MoO6Re [P4/mmm, No. 123] / DFT-LDA / volume per atom 13.2 Å³ per atom
ordered W0.75Mo0.25O3 [Cm, No. 8], +2.4% uniaxial strain along [100], other dimensions held / r²SCAN / tension-positive uniaxial stress 5.405 GPa
CuMgAsBr, sheet / GGA-PBE / density of states within about 0.2 eV of the Fermi energy 0.231 states/eV per atom
EuGeN2 [P3m1, No. 156], +2.4% uniaxial strain along [1-100], other dimensions held / MACE-MPA-0 (machine-learned potential) (remark: doubtful: it relaxed to a cell whose proportions differ from the given one's by over 8%) / strain energy per atom 3.249 meV/atom / tension-positive uniaxial stress 2.531 GPa
Ti2Sn [P63/mmc], at 10 GPa / GGA-PBEsol (remark: doubtful) / density of states within about 0.2 eV of the Fermi energy 0.475 states/eV per atom
Hf2S8TiZr [P-42m, No. 111] / GGA-PBEsol (remark: doubtful) / mean electronic dielectric constant ε∞ 17.36 / long-wavelength refractive index n∞ averaged over polarisation directions 4.167
AlInO3 [R3, No. 146], +2.25% biaxial strain in the (0001) plane / GGA-PBEsol / lattice strain perpendicular to the (0001) planes -1.261 %
CrVO4-type O4PV, spins alternating (001) planes / r²SCAN / magnetic moment 0.00 μB/atom
Ni2CoInSb [P3m1] / WC / ΔHf 0.05 eV per atom
HfNbRe2 [C2/m, No. 12] / GGA-PBE / density of states within about 0.2 eV of the Fermi energy 0.539 states/eV per atom / average Fermi velocity 5.996 10⁵ m/s
Ag2AlAu [P3m1, No. 156], at 2.5 GPa / r²SCAN / density of states within about 0.2 eV of the Fermi energy 0.180 states/eV per atom
Cd2RuSc [Fm-3m, No. 225] / SevenNet-0 (machine-learned potential) (remark: without LO-TO splitting) / ω_max(Γ) 175 cm-1
Pt3Se4Te2 [P3m1, No. 156], -1% biaxial strain in the (0001) plane / DFT-LDA / density of states within about 0.2 eV of the Fermi energy 0.349 states/eV per atom
magnesium sulfide [Fm-3m, No. 225], on the lattice of MgSe / HSE06@PBE / calculated Eg (direct) 3.535 eV
rutile magnesium fluoride [P4_2/mnm, No. 136] / GW (G0W0@PBE) / calculated band gap 11.40 eV [observed: band gap = 12.4 eV (reflectance)]
Co2Fe3Mn [P-3m1, No. 164], -1% biaxial strain in the (10-10) plane / GGA-PBEsol / magnetic moment 2.09 μB/atom
niobium arsenide [I4_1md, No. 109] / SevenNet-l3i5 (machine-learned potential) / volume per atom 17.9 Å³ per atom [observed: volume = 17.39 Å³/atom (diffraction)]
CdO4SnZn [Pmma, No. 51] / HSEsol / calculated band gap 1.96 eV
NiPdRh4S8 [F-43m, No. 216] / MACE-MPA-0 (machine-learned potential) / B0 98 GPa
cubic perovskite LAO, -2% biaxial strain in the (111) plane / r²SCAN / volume per atom 10.5 Å³ per atom [observed: unstrained LaAlO3 (Pm-3m): volume = 11.08 Å³/atom (diffraction)]
cesium germanium triiodide [P4/mbm, No. 127] / HSE06@PBE (remark: doubtful: differences from other cells or methods may come from unequal k-meshes, smearings or other settings) / calculated Eg (direct) 1.010 eV [observed: CsGeI3 (R3m): band gap = 1.63 eV]
hexagonal lithium peroxide [P6_3/mmc, No. 194], +1.6% uniaxial strain along [11-20] / GGA-PBE / calculated band gap 2.05 eV [observed: unstrained LiO (P63/mmc): optical gap = 3.0 eV (powder, 295 K, UV/Vis diffuse reflectance)]
Al2Mn2PbSi [P4mm, No. 99], no spin / DFT-LDA / lattice parameter along the a axis 4.019 Å / unit cell dimension c 5.734 Å / crystallographic density Dx 7.155 g/cm^3 / avg. NN distance rNN 2.452 Å
AlTaO4 [I-4m2], -2% biaxial strain in the (001) plane / GGA-PBE (remark: without LO-TO splitting) / ω_max(Γ) 766 cm-1
LaSc [P4/mmm, No. 123], +1% biaxial strain in the (001) plane / optB88-vdW / density of states within about 0.2 eV of the Fermi energy 1.185 states/eV per atom / average Fermi velocity 3.809 10⁵ m/s / strain energy per atom 0.596 meV/atom / average in-plane stress (σxx + σyy)/2 (tensile > 0) 0.240 GPa
Hg2Mg2STe3 [Pmm2, No. 25] / r²SCAN / volume per atom 31.8 Å³ per atom
GeTi3O8 [P-4m2], on the lattice of HfTi3O8 / GGA-PBE / avg. NN distance rNN 1.970 Å / mean Ge-site bond distance (CN = 6) 1.962 Å
HfS4V, 2D sheet, +4% biaxial strain in its plane / MS2 / magnetic moment 0.17 μB/atom
B3 zinc oxide / GW (G0W0@PBEsol) / calculated Eg (direct) 1.972 eV [observed: band gap = 3.27 eV (zinc blende)]
niobium diselenide, 2D sheet / AM05 / work function φ 5.63 eV
BaLiAgGeSe4 [I-4] / r²SCAN / calculated Eg (direct) 1.174 eV
Cl6NbTi [Fm-3m, No. 225], at 4 GPa / AM05 / volume per atom 25.8 Å³ per atom